First-principles data

We ran r²SCAN on Zn substituting for Al (site 2 of 3) in GaAlN2 in P3m1 (16.7% Zn) and found that its cell parameter a is 3.139 Å, its unit cell dimension c is 15.48 Å, its average distance from the impurity site to the 4 nearest atoms is 1.988 Å and its relative change in mean atomic volume is 0.939 %.
Experimentally, NbSn0.3333 (alloy, Pm-3n) has a formation enthalpy of -21.59 kJ/mol (298 K, Knudsen effusion mass spectrometry at high temperature). We ran PBEsol on A15 Nb3Sn in Pm-3n, #223 and found that its formation energy from the elements is -0.2 eV/atom.
When the (010) face of InAl2AsBi2 in Cm, #8 (6.7 Å film) is calculated with PBE, the surface energy per unit area is 0.4 J/m2.
When a freestanding sheet of Ge2SeTe in P21/m, #11 (2 layers) is calculated with HSE06@PBE, the ionisation energy is 4.3 eV.
We ran LDA on TiNbAl6 in Cmmm, #65 and found that its density of states within about 0.4 eV of the Fermi energy is 0.319 states/eV per atom and its mixing energy relative to NbAl3 and TiAl3 in the I4/mmm structure is 0.659 meV atom⁻¹.
We ran LDA on the (11-20) face of β-Nb2N in P-31m, #162 (10.5 Å film) and found that its average nearest-neighbor distance ⟨d_NN⟩ is 2.098 Å, its separation of the film's two opposite outermost atomic planes is 9.143 Å and its separation of the closest pair of atoms is 2.055 Å.
When Hg substituting for Ga in In3GaSe3S in P3m1 (1 in 4) is calculated with RPBE+D3, the calculated highest occupied to lowest unoccupied eigenvalue gap is 0.000 eV.
When the (100) face of TiVO4 in P-421m, #113 (6.8 Å film) is calculated with PW91 (remark: doubtful: it includes the strain energy of another functional's geometry), the surface energy per unit area is 0.7 J/m2.